DFT results

Crystal & Symmetry & System & Method & Remark & Result & lab value \\
\hline
ordered Sc0.5Al0.5N & P-6m2 & on the lattice of InAlN2 & r2SCAN meta-GGA & - & mean electron mass 0.24 m_e & - \\
Ni3FeSi4 & R3 & - & DFT (PBE) & - & density of states within about 0.2 eV of the Fermi level 0.403 states/eV per atom & - \\
Co2NiCu2 & Immm & - & DFT (PBEsol) & - & lattice constant a 2.478 Å; lattice constant b 3.492 Å; lattice constant c 12.40 Å; density 9.400 g/cm³; mean distance to the nearest neighbour 2.446 Å & - \\
ZrCrN2 & P-6m2 & - & DFT (PBE) & - & mean Fermi velocity 1.621 10⁵ m/s & - \\
Sc3AlN4 & C2/m & -2.4% biaxial strain in the (001) plane & r2SCAN meta-GGA & - & lowest optical phonon at the zone centre (negative if imaginary) 154.0 cm⁻¹ & - \\
CaZrB4C4 & P4/m & - & DFT (PBEsol) & - & density 3.918 g/cm³; mean distance to the nearest neighbour 1.730 Å; lattice constant a 5.311 Å; lattice constant c 3.345 Å; mean distance from the Zr site to its 16 nearest neighbours 2.612 Å & - \\
BaCaHfTiO6 & I-4 & - & PW91 & doubtful: it includes the strain energy of another functional's geometry & energy of formation -3.35 eV/atom & - \\
InGa2P3 & Imm2 & - & HSE06@PBE & - & computed smallest direct gap 2.084 eV & - \\
GaSnO2 & R-3m & at 7.5 GPa & r2SCAN meta-GGA & - & density 7.488 g/cm³; mean distance to the nearest neighbour 2.191 Å; mean distance from the O site to its 6 nearest neighbours 2.334 Å & - \\
ordered Mg0.5Zn0.5O & Pm & - & DFT (PBEsol) & - & volume 11.9 Å³/atom & - \\
Ag2S (silver sulphide) & Fm-3m & - & PET-OMat-S (machine-learned potential) & - & energy relative to the Cmcm structure 77.02 meV/atom & - \\
YSc4N5 & R-3m & - & DFT (PBE) & - & energy of formation -1.82 eV/atom & - \\
CePtSn & Pnma & - & DFT (PBEsol) & - & volume 22.1 Å³/atom & CePtSn (Pna21): volume 23.07 Å³/atom (diffraction) \\
YAlN2 & P3m1 & - & GW (G₀W₀@PBEsol) & - & computed smallest direct gap 3.426 eV & - \\
YMg2 & P6/mmm & - & BLYP & - & energy of formation -0.09 eV/atom & YMg2 (P63/mmc): formation enthalpy -42.61 kJ/mol, or -0.1472 eV/atom (calorimetry) \\
Ga2NAs & P3m1 & - & MACE-MPA-0 (machine-learned potential) & - & elastic constant C44 31.62 GPa & - \\
ordered Hf0.25Ti0.75O2 & Immm & +1% uniaxial strain along [010] & DFT (PBE) & - & energy relative to the unstrained cell 1.201 meV/atom; uniaxial stress, positive in tension 3.632 GPa & - \\
Al2SeS & R3m & - & PBE+D3(BJ) & - & energy of formation -0.78 eV/atom & - \\
simple cubic germanium & Pm-3m & - & r2SCAN meta-GGA & - & volume 19.2 Å³/atom & Ge (Fd-3m): volume 22.64 Å³/atom (298 K, diffraction) \\
rock-salt HfC & Fm-3m & +2.25% shear strain between [001] and [110] & PET-MAD-S 1.6 (machine-learned potential) & - & lowest optical phonon at the zone centre (negative if imaginary) 407.8 cm⁻¹ & - \\
Ta2NbN3 & P-6 & -2.25% biaxial strain in the (10-10) plane & DFT (PBE) & - & computed band gap 0.00 eV & - \\
AlGaSb2 & P-4m2 & - & DFT (PBE) & - & density 4.684 g/cm³; mean distance to the nearest neighbour 2.695 Å; lattice constant a 4.404 Å; lattice constant c 6.219 Å; mean distance from the Sb site to its 4 nearest neighbours 2.696 Å & - \\
WCo5 & P2/m & on the lattice of WMo5 & DFT (PBEsol) & - & density of states within about 0.2 eV of the Fermi level 1.911 states/eV per atom; spin polarisation near the Fermi level -68.30 %; largest spin moment on one atom 2.029 μB & - \\
YAl2 & Fd-3m & +1% biaxial strain in the (001) plane & DFT (PBEsol) & - & volume 20.4 Å³/atom & - \\
MoO2 (molybdenum dioxide) & - & isolated sheet & DFT (PBE) & - & electron affinity 5.70 eV & - \\
Hf2CN & R-3m & -1% biaxial strain in the (0001) plane & DFT (PBEsol) & - & density of states within about 0.2 eV of the Fermi level 0.222 states/eV per atom; mean Fermi velocity 9.097 10⁵ m/s; energy relative to the unstrained cell 4.337 meV/atom; mean in-plane stress, positive in tension -5.927 GPa & - \\
Ta2WPtSi4 & Pm & +1.5% uniaxial strain along [010] & DFT (PBEsol) & - & density of states within about 0.2 eV of the Fermi level 0.591 states/eV per atom & - \\
PtNi3SiGe3 & Pm & -1.2% biaxial strain in the (001) plane & DFT (PBE) & - & density of states within about 0.2 eV of the Fermi level 0.347 states/eV per atom & - \\
h-boron nitride & - & +2.25% shear strain between [11-20] and [1-100] & DFT (PBE) & doubtful & hole mass (harmonic mean over directions) 0.954 m_e & - \\
Sc4Ga3AlN8 & Pm & - & DFT-LDA & - & mean electron mass 0.35 m_e & - \\
PtSe2 (platinum diselenide) & - & isolated sheet, -1.5% biaxial strain in its plane & DFT (PBEsol) & - & ionization energy 5.59 eV & - \\
GaZnInO4 & R3m & - & DFT (PBE) & - & volume 12.3 Å³/atom & - \\